MgZn4O5 (R3m)
functional: revPBE
VRH shear modulus G: 38.15 GPa
E_VRH: 103.4 GPa
C11: 192.2 GPa
C12: 94.37 GPa

monoclinic intermetallic W5Mo2 (#12)
functional: PET-OMat-S (machine-learned potential)
VRH shear modulus G: 136.1 GPa
E_VRH: 351.5 GPa

CdMnTe2 (P3m1)
functional: MACE-MPA-0 (machine-learned potential)
remark: not the ground state
VRH shear modulus G: 12.82 GPa
E_VRH: 34.69 GPa
C11: 59.25 GPa
C12: 33.82 GPa
C13: 26.88 GPa
C33: 61.51 GPa

zinc-blende InAs (#216)
functional: RPBE
remark: doubtful: the k-mesh, or the interpolation on it, may be too coarse
VRH shear modulus G: 18.91 GPa
E_VRH: 49.62 GPa
C11: 61.91 GPa
C12: 35.07 GPa
C44: 23.79 GPa
Poisson's ratio ν_H in the Hill approximation: 0.312
measured: shear modulus = 29.5 GPa (isotropic average of measured elastic constants), Young's modulus = 74 GPa, C11 = 83.29 GPa (single crystal, 293 K), C12 = 45.26 GPa (single crystal, 293 K), C44 = 39.59 GPa (zinc blende, 300 K), Poisson's ratio = 0.282 (isotropic average of measured elastic constants)

monoclinic ordered GeS0.5Te0.25Se0.25 (#6)
functional: rVV10
VRH shear modulus G: 14.01 GPa
E_VRH: 36.04 GPa
highest phonon frequency at q = 0 for the cell used in the calculation: 283.8 cm-1
Poisson's ratio ν_H in the Hill approximation: 0.286

monoclinic ordered In0.25Ga0.25Al0.5Sb (#6)
functional: DFT (LDA)
VRH shear modulus G: 29.35 GPa
E_VRH: 74.48 GPa
Poisson's ratio ν_H in the Hill approximation: 0.269
empirically estimated Vickers hardness: 4.432 GPa
v_L (polycrystal): 4.263 km s⁻¹
transverse wave speed c_T in a polycrystalline solid: 2.398 km s⁻¹

CsKPt4Se6 (R3m)
functional: PET-MAD-S 1.6 (machine-learned potential)
VRH shear modulus G: 13.63 GPa
E_VRH: 34.51 GPa
highest phonon frequency at q = 0 for the cell used in the calculation: 218.4 cm-1
enthalpy of mixing ΔH_mix from the R-3m end members CsPt2Se3 and KPt2Se3: 6.208 meV atom⁻¹
Poisson's ratio ν_H in the Hill approximation: 0.267
v_L (polycrystal): 2.446 km s⁻¹

monoclinic Hf2TiSi3O12 (#3)
functional: MACE-MPA-0 (machine-learned potential)
VRH shear modulus G: 23.65 GPa
E_VRH: 63.13 GPa
highest phonon frequency at q = 0 for the cell used in the calculation: 1004 cm-1
Poisson's ratio ν_H in the Hill approximation: 0.334
v_L (polycrystal): 4.926 km s⁻¹
transverse wave speed c_T in a polycrystalline solid: 2.457 km s⁻¹

trigonal ordered W0.5Mo0.5N (#156)
functional: PET-OMat-S (machine-learned potential)
VRH shear modulus G: 205.5 GPa
E_VRH: 519.6 GPa
C11: 617.2 GPa
C12: 251.4 GPa
C13: 209.7 GPa
C33: 735.7 GPa

orthorhombic V3AsP2 (#63)
functional: PET-OMat-S (machine-learned potential)
VRH shear modulus G: 102.2 GPa
E_VRH: 250.6 GPa
highest phonon frequency at q = 0 for the cell used in the calculation: 375.5 cm-1
enthalpy of mixing ΔH_mix from the P63/mmc end members VP and VAs: 8.067 meV atom⁻¹

monoclinic Sn2AsPCl2 (#6)
functional: rVV10
VRH shear modulus G: 12.69 GPa
E_VRH: 32.80 GPa
Poisson's ratio ν_H in the Hill approximation: 0.293

Sc5InN6 (C2/m)
functional: PET-MAD-S 1.6 (machine-learned potential)
VRH shear modulus G: 144.9 GPa
E_VRH: 347.2 GPa
Poisson's ratio ν_H in the Hill approximation: 0.198
v_L (polycrystal): 8.692 km s⁻¹
transverse wave speed c_T in a polycrystalline solid: 5.332 km s⁻¹
Debye temperature (elastic): 776.2 K

tetragonal ordered Al0.5In0.5N (#115)
functional: DFT (PBEsol)
VRH shear modulus G: 78.44 GPa
E_VRH: 203.3 GPa
enthalpy of mixing ΔH_mix from the F-43m end members AlN and InN: 52.68 meV atom⁻¹
Poisson's ratio ν_H in the Hill approximation: 0.296
v_L (polycrystal): 7.000 km s⁻¹
transverse wave speed c_T in a polycrystalline solid: 3.769 km s⁻¹

3C-AlN
functional: AM05
VRH shear modulus G: 119.6 GPa
E_VRH: 299.5 GPa
C11: 287.5 GPa
C12: 158.0 GPa
C44: 180.2 GPa
Poisson's ratio ν_H in the Hill approximation: 0.252
measured: AlN (P63mc): shear modulus = 127 GPa (ceramic); AlN (hexagonal, P63mc): Young's modulus = 308 GPa (ceramic), Poisson's ratio = 0.25 (ceramic)

orthorhombic PtNiGeSi (#25)
functional: PET-OMat-S (machine-learned potential)
VRH shear modulus G: 45.28 GPa
E_VRH: 123.4 GPa
Poisson's ratio ν_H in the Hill approximation: 0.362
v_L (polycrystal): 4.496 km s⁻¹
transverse wave speed c_T in a polycrystalline solid: 2.090 km s⁻¹
Debye temperature (elastic): 289.4 K

triclinic NbSeSBr2 (#2)
functional: PET-OMat-S+D3(BJ) (machine-learned potential)
VRH shear modulus G: 16.32 GPa
E_VRH: 40.87 GPa
Poisson's ratio ν_H in the Hill approximation: 0.252